DFT results

rhombohedral Th3N4 (trithorium tetranitride) (R-3m, #166) by DFT (LDA) -> lattice parameter a 3.838 Å, unit-cell parameter c 26.653 Å; vs measured: a = 3.871, c = 27.385 Å (hR7)
B3 beryllium sulphide by BEEF-vdW -> lattice parameter a 4.885 Å; vs measured: a = 4.865 Å (sphalerite, 298 K)
rhombohedral Ni3S2 (nickel subsulphide) (R32, #155) by DFT-PBE -> lattice parameter a 5.730 Å, unit-cell parameter c 7.125 Å; vs measured: a = 5.738, c = 7.126 Å (X-ray powder diffraction)
spinel CdS4Tm2 by r²SCAN+D4 -> lattice parameter a 11.079 Å; vs measured: a = 11.1 Å (spinel)
tetragonal HgF (mercury(I) fluoride) (I4/mmm, #139) by vdW-DF-cx -> lattice parameter a 3.685 Å, unit-cell parameter c 10.939 Å; vs measured: a = 3.66, c = 10.9 Å (calomel type (D3_1))
cryolite (trisodium hexafluoroaluminate) by r²SCAN+rVV10 -> lattice parameter a 5.321 Å, b 5.564 Å, unit-cell parameter c 9.294 Å, interaxial angle β 124.51 degrees; vs measured: a = 5.414 Å (monoclinic alpha phase, 295 K, P21/n setting, diffraction, on the paper's own axes)
triclinic BaI4O12Pd (P1, #1) by revTPSS -> lattice parameter a 5.893 Å, b 7.395 Å, unit-cell parameter c 8.028 Å, α 105.38 degrees, interaxial angle β 93.71 degrees, unit-cell parameter γ 113.33 degrees
demicheleite-(I) (BiSI) (Pnma) by DFT-PBEsol -> lattice parameter a 8.460 Å, b 4.127 Å, unit-cell parameter c 10.288 Å; vs measured: a = 8.516, b = 4.176, c = 10.264 Å (powder, 300 K, synchrotron XRD, on the paper's own axes)
cubic InMnNi2 (Fm-3m, #225) by AM05 -> lattice parameter a 5.955 Å; vs measured: a = 6.071 Å (L2_1, X-ray diffraction)
diaspore (aluminum oxide hydroxide) by revPBE -> lattice parameter a 9.588 Å, b 2.891 Å, unit-cell parameter c 4.490 Å; vs measured: a = 9.421, b = 2.845, c = 4.401 Å (diffraction, on the paper's own axes)
zinc blende aluminium antimonide by r²SCAN+rVV10 -> lattice parameter a 6.159 Å; vs measured: a = 6.13 Å (zincblende, 293 K)
marcasite-type As2Os by DFT-PBE -> lattice parameter a 5.472 Å, b 6.251 Å, unit-cell parameter c 3.050 Å; vs measured: a = 5.412, b = 6.19, c = 3.013 Å (diffraction, on the paper's own axes)